First-principles data

Q: What does optB88-vdW give for the (110) surface of Heusler TiRu2Al (space group Fm-3m) (6.4 Å film)?
A: The work function is 4.55 eV.

Q: What does r2SCAN+rVV10 give for the (0001) surface of Ni$_{3}$S$_{2}$ (trinickel disulfide) (space group R32, no. 155) (7.0 Å film)?
A: The work function is 5.39 eV.

Q: What does GGA-PBEsol give for the (11$\bar{2}$0) surface of CdZnNF (space group P3m1, no. 156) (10.2 Å film)?
A: The work function is 4.58 eV.

Task: estimate the GGA-PBE result for a (11$\bar{2}$0) surface slab of CoPd (about 8 Å thick, with Cu for the outermost Pd).
Answer: work function 4.41 eV

Task: estimate the optB88-vdW result for a two-dimensional structure of TaMoSe$_{4}$ (space group Cm, no. 8) (2 layers).
Answer: work function 5.66 eV

Task: estimate the GGA-PBEsol result for the (010) surface of TiTaAl$_{4}$ (space group Amm2, no. 38) (7.9 Å film).
Answer: work function 4.12 eV

Q: What does rev-vdW-DF2 give for the (0001) surface of Ga (gallium) (space group R$\bar{3}$m, no. 166) (18.4 Å film)?
A: The work function is 4.53 eV.
As measured, Ga (orthorhombic, Cmce) has a work function of 4.2 eV.

Task: estimate the GGA-PBEsol result for the (110) surface of MnFePtGa (space group F$\bar{4}$3m, no. 216) (4.2 Å film).
Answer: work function 4.34 eV

Task: estimate the GGA-PBE result for the (11$\bar{2}$0) surface of LiNiSSe (space group P3m1, no. 156) (3.5 Å film).
Answer: work function 5.46 eV

Q: What does r²SCAN give for the (010) surface of orthorhombic nickel germanide (5.2 Å film)?
A: The work function is 4.55 eV.

Task: estimate the LDA result for the (100) surface of LaNiBN (space group P4/nmm, no. 129) (3.7 Å film).
Answer: work function 3.00 eV

Q: What does LDA give for the (100) surface of Ag$_{2}$CuSn (space group Pmn2$_{1}$, no. 31) (4.6 Å film)?
A: The work function is 4.77 eV.

Q: What does GGA-PBEsol give for the (10$\bar{1}$1) surface of Pt$_{2}$Cu$_{3}$ (space group R$\bar{3}$m, no. 166) (9.2 Å film)?
A: The work function is 5.11 eV.

Q: What does PW91 give for the (111) surface of NiAs$_{2}$ (nickel diarsenide) (space group Fm$\bar{3}$m, no. 225) (6.7 Å film)?
A: The work function is 4.56 eV.

Task: estimate the GGA-PBEsol result for the (11$\bar{2}$0) surface of BiPd (space group P6$_{3}$/mmc, no. 194) (4.3 Å film).
Answer: work function 3.77 eV

Task: estimate the GGA-PBE result for the (100) surface of Ba$_{3}$Al$_{2}$Si$_{2}$ (space group Immm, no. 71) (8.5 Å film).
Answer: work function 2.70 eV

Task: estimate the GGA-PBEsol result for the (001) surface of FeSi-type chromium monosilicide (4.5 Å film).
Answer: work function 4.65 eV
Experimentally, CrSi (P213) has a work function of 3.47 eV (298 K).

Task: estimate the rev-vdW-DF2 result for a two-dimensional structure of PbSi$_{4}$C$_{4}$Sn (space group R3m, no. 160) (2 layers) (remark: doubtful).
Answer: work function 4.84 eV

Q: What does GGA-PBEsol give for the (110) surface of TaMn$_{2}$Al (space group Fm$\bar{3}$m, no. 225) (6.3 Å film)?
A: The work function is 4.81 eV.

Q: What does PW91 give for the (001) surface of orthorhombic PtSi (space group Pnma) (8.9 Å film)?
A: The work function is 4.85 eV.
Experimentally, PtSi (Pnma) has a work function of 5.4 eV (300 K).

Q: What does GGA-PBE give for the (110) surface of Ti (space group Fm-3m) (11.5 Å film)?
A: The work function is 2.64 eV.
Experiment gives Ti (P63/mmc) a work function of 4.33 eV.

Task: estimate the GGA-PBEsol result for the (11$\bar{2}$0) surface of 211 MAX phase vanadium aluminum carbide (4.3 Å film).
Answer: work function 4.21 eV

Task: estimate the GGA-PBEsol result for the (10$\bar{1}$0) surface of Cr$_{2}$C (dichromium carbide) (space group P$\bar{3}$m1, no. 164) (7.3 Å film) (remark: doubtful).
Answer: work function 3.73 eV

Task: estimate the RPBE result for the (001) surface of Co (space group Fm-3m) (19.0 Å film).
Answer: work function 4.44 eV
In experiments on Co (fcc, Fm-3m), the work function is 5 eV.

Task: estimate the GGA-PBE result for the (100) surface of InB$_{2}$Sb$_{3}$ (space group Imm2, no. 44) (5.9 Å film).
Answer: work function 4.77 eV

Task: estimate the GGA-PBEsol result for the (0001) surface of C40 chromium disilicide (10.6 Å film) (remark: doubtful).
Answer: work function 4.33 eV
Experiment gives CrSi2 (C40, P6222) a work function of 3.9 eV.

Task: estimate the GGA-PBEsol result for the (100) surface of ordered Hf$_{0.5}$Ti$_{0.5}$Si (space group Pmn2$_{1}$, no. 31) (7.4 Å film).
Answer: work function 3.84 eV

Q: What does GGA-PBE give for the (010) surface of AuAl (space group P21/m) (3.5 Å film)?
A: The work function is 4.17 eV.

Q: What does RPBE give for the (001) surface of cubic zirconium mononitride (9.2 Å film)?
A: The work function is 1.76 eV.
In experiments on ZrN (Fm-3m), the work function is 3.9 eV.

Q: What does BLYP give for a (001) surface slab of NiCu$_{4}$ (about 11 Å thick ({311} on the underlying cubic axes), with Fe for the outermost Cu)?
A: The work function is 3.41 eV.

Task: estimate the GGA-PBEsol result for the (11$\bar{2}$0) surface of CoCuSbAs (space group P3m1, no. 156) (7.6 Å film).
Answer: work function 4.69 eV

Task: estimate the optB86b-vdW result for the (100) surface of TaMo2 (space group Fmmm) (9.5 Å film).
Answer: work function 4.18 eV